First-principles data

Calculations on positive charge carriers (holes) in B2BaO5Zn (C2, #5) with HSE06 + spin-orbit coupling yield a highest power factor over relaxation time (300 K) of 18 ×10¹⁰ W/(m K² s), a highest power factor over relaxation time (600 K) of 26 ×10¹⁰ W/(m K² s) and a highest power factor over relaxation time (900 K) of 26 ×10¹⁰ W/(m K² s).

Calculations on FeSbS (P21/c) with r2SCAN + spin-orbit coupling (remark: The undoped crystal's own electrons and holes change the coefficient by 10 μV/K or more up to 10¹⁸ per cm³ at 600 K and up to 10²⁰ at 900 K, and the second set's often at heavier doping and lower temperature too. Those values, of which some even have their sign reversed, hang on the gap, and on giving electrons and holes the same relaxation time. r2SCAN usually makes a gap too narrow) yield a undoped carriers of each sign (600 K) of 4.2e+17 per cm³ and a undoped carriers of each sign (900 K) of 1.2e+19 per cm³.

With r2SCAN+rVV10 and r2SCAN, we obtain for ordered CdTe0.25Se0.75 (R3m, #160) a mean electronic permittivity of 6.95.

Calculations on MnNa2S4Ti (P2/m, #10) with r²SCAN (remark: may be too low, without LO-TO splitting) yield a highest phonon frequency of 359 cm-1.

Calculations on TiMnRhSi (F-43m) with r²SCAN yield a largest shear thickness coupling k2 of 0.6 %, a largest clamped film e31f of 0.71 C/m² and a largest harvesting figure of 1.1 GPa.

Calculations on thorium titanate (C2/c, #15) with r²SCAN yield a rms displacement at 298 K (O, a) of 0.081 Å, a rms displacement at 298 K (O, b) of 0.078 Å and a rms displacement at 298 K (O, c) of 0.078 Å.

With r²SCAN, we obtain for BaGaO7ScZn3 (P63mc, #186) an elastic constant (C11) of 199 GPa, an elastic constant (C12) of 134 GPa, an elastic constant (C13) of 90.7 GPa, an elastic constant (C33) of 219 GPa and an elastic constant (C44) of 45.7 GPa.

Calculations on Cs3TaS4 (Pnma) with r2SCAN and r2SCAN+rVV10 yield an electronic permittivity of 3.48, an ionic permittivity of 3.58, a refractive index of 1.87, a birefringence of 0.016, a reflectance below the gap of 0.091 and an electronic polarisability of 30.6 Å³ per formula unit.

With r²SCAN, we obtain for hexatitanic acid (C2/m, #12) (300 K) a median free path (heat carriers) of 37 nm, a median speed (heat carriers) of 3.6 km/s and a median lifetime (heat carriers) of 7.5 ps.

As measured, AgGaS2 (I-42d) has a C11 of 87.9 GPa (tetragonal, single crystal, 298 K), a C12 of 58.4 GPa (tetragonal, single crystal, 298 K), a C13 of 59.6 GPa (average of published measurements), a C33 of 75.8 GPa (chalcopyrite, Brillouin scattering), a C44 of 24.1 GPa (chalcopyrite, Brillouin scattering) and a C66 of 30.8 GPa (chalcopyrite, Brillouin scattering). With r²SCAN, we obtain for chalcopyrite AgGaS2 (I-42d) an elastic constant (C11) of 90.4 GPa, an elastic constant (C12) of 60.7 GPa, an elastic constant (C13) of 59.7 GPa, an elastic constant (C33) of 79.4 GPa, an elastic constant (C44) of 23.6 GPa and an elastic constant (C66) of 32.9 GPa.

With r²SCAN, we obtain for Cu2GeMgSe4 (I-42m, #121) a rms displacement at 298 K (Se, c) of 0.104 Å and a rms displacement at 298 K (Se, perpendicular to c) of 0.105 Å.

Calculations on Sr4Mn3O8Cl2 (I4/mmm) with r2SCAN+U+rVV10 yield a rms displacement at 298 K (Cl, c) of 0.102 Å and a rms displacement at 298 K (Cl, perpendicular to c) of 0.089 Å.